When a sheet of InBCO is calculated with PW91 (remark: doubtful), the electron affinity is 6.63 eV.
When ReMoTe4 (P-6m2) (6 GPa) is calculated with rev-vdW-DF2, the change in volume is -11.78 %.
We ran r²SCAN+rVV10 on corundum-type In2O3 (R-3c) and found that its volume is 12.7 Å³/atom. As measured, it has a volume of 12.61 Å³/atom (diffraction).
We ran PBEsol on WMg2B6 (P6/mmm) (under biaxial strain of +2% in the (0001) plane) and found that its volume is 9.5 Å³/atom.
We ran MEAM (force field) on Mg2Li (P-62m) and found that its volume is 22.0 Å³/atom.
When ZnSe (under biaxial strain of -0.75% in the (110) plane) is calculated with PBEsol, the energy relative to the unstrained cell is 1.091 meV/atom and the mean in-plane stress, positive in tension is -0.916 GPa.
We ran PBEsol on Al2GaInO6 (R3) (+1.2% axial strain in the [0001] direction) and found that its mean electron effective mass is 0.30 m_e.
We ran PBEsol on Si2CGe (R3m) and found that its formation energy is 0.30 eV/atom.
When Pb4SSe2Te (Pmm2) (under biaxial strain of -3% in the (001) plane) is calculated with rev-vdW-DF2 (remark: doubtful: the gap is so narrow that the bands may be inverted), the hole mass (harmonic mean over directions) is 0.195 m_e.
We ran PBEsol on antiperovskite ZnCo3N and found that its density of states within about 0.2 eV of the Fermi level is 0.965 states/eV per atom, its spin polarisation near the Fermi level is -34.35 % and its largest spin moment on one atom is 0.968 μB.
When Al2CuNi (P4/mmm) (under biaxial strain of +2.4% in the (001) plane) is calculated with PBEsol (remark: without LO-TO splitting), the highest zone-center phonon frequency is 382 cm-1.
When W2S3Se (Pmm2) (+2% axial strain in the [001] direction) is calculated with PET-OMAD-S+D3(BJ) (machine-learned potential), the energy relative to the unstrained cell is 4.565 meV/atom and the uniaxial stress, positive in tension is 4.322 GPa.
When Cd2AsI (P-6m2) is calculated with LDA, the volume is 25.8 Å³/atom.
When GaAl2YN4 (Cmmm) is calculated with PBE, the density is 5.300 g/cm³, the mean distance to the nearest neighbour is 2.131 Å, the lattice constant a is 6.192 Å, the lattice constant b is 8.659 Å, the lattice constant c is 3.139 Å and the mean distance from the Ga site to its 6 nearest neighbours is 2.108 Å.
When BiAlSr2O6 (P4/mmm) (fixed Sr2AlTaO6 cell) is calculated with WC, the density of states within about 0.2 eV of the Fermi level is 0.025 states/eV per atom.
We ran r2SCAN on Pt8Ge3Si5 (Cm) (remark: doubtful: it includes the strain energy of another functional's geometry) and found that its formation energy is -0.60 eV/atom.
We ran PBE on Sn3SiO8 (Immm) and found that its volume is 11.6 Å³/atom.
When GaAlN2 (F-43m) is calculated with r2SCAN (remark: doubtful: it includes the strain energy of another functional's geometry), the energy relative to the R3m order is -0.030 meV/atom.
When Sn2Ge3Si3 (Pm) (+1.2% biaxial strain in the (001) plane) is calculated with r2SCAN, the energy relative to the unstrained cell is 3.333 meV/atom and the mean in-plane stress, positive in tension is 1.842 GPa.
When FeTiBi2O6 (Amm2) is calculated with PBE (remark: doubtful: it relaxed to a cell whose proportions differ from the given one's by over 8%), the volume is 15.7 Å³/atom.
When GaAl3AsSb3 (Cm) (+1% biaxial strain in the (100) plane) is calculated with LDA, the volume is 27.5 Å³/atom.
When AlMn3C (Pm-3m) (-2.4% axial strain in the [110] direction) is calculated with MACE-MPA-0 (machine-learned potential), the energy relative to the unstrained cell is 5.047 meV/atom and the uniaxial stress, positive in tension is -5.979 GPa.
When Pb2SSe (C2/m) (under biaxial strain of +1% in the (001) plane) is calculated with PBEsol (remark: doubtful: the gap is so narrow that the bands may be crossed or inverted), the calculated band gap is 0.12 eV. Experiment gives unstrained PbS0.5Se0.5 (alloy, Fm-3m) a band gap of 0.33 eV (300 K).
We ran r²SCAN+D4 on In2TeSe (P6_3mc) and found that its volume is 33.1 Å³/atom.
When AlIn6PAs6 (Cm) (under biaxial strain of -1% in the (010) plane) is calculated with r2SCAN, the lattice constant a is 13.96 Å, the lattice constant b is 4.278 Å, the lattice constant c is 12.63 Å, the density is 5.293 g/cm³, the mean distance to the nearest neighbour is 2.561 Å and the shortest distance from As to its first shell of neighbours is 2.450 Å.
We ran PW91 on MnNbB2 (Amm2) (spin polarization neglected) (remark: doubtful: it includes the strain energy of another functional's geometry) and found that its energy relative to the ferromagnetic start is 194.8 meV per Mn atom.
We ran PBE on a two-dimensional (2D) nanosheet of LuYCl6 (+3% in-plane biaxial strain) and found that its ionization energy is 8.35 eV.
We ran PET-OMAD-S+D3(BJ) (machine-learned potential) on Mo2Se3Te (P3m1) (under biaxial strain of -3% in the (0001) plane) and found that its lowest optical phonon at the zone centre (negative if imaginary) is 33.08 cm⁻¹.
When Si7C3 (R3m) is calculated with PBE, the volume is 13.5 Å³/atom.
When In2AgRhBa (I4mm) is calculated with PBE, the volume is 26.3 Å³/atom.
We ran r²SCAN+rVV10 on Mo2W2Se7Te (Cm) (under biaxial strain of +0.75% in the (100) plane) and found that its lattice constant a is 27.16 Å, its lattice constant b is 3.358 Å, its lattice constant c is 5.809 Å, its density is 7.956 g/cm³, its mean distance to the nearest neighbour is 2.547 Å and its shortest distance from Se to its first shell of neighbours is 2.522 Å.
When antifluorite Ca2Ge (under biaxial strain of +3% in the (001) plane) is calculated with PBE, the energy relative to the unstrained cell is 14.23 meV/atom and the mean in-plane stress, positive in tension is 2.406 GPa.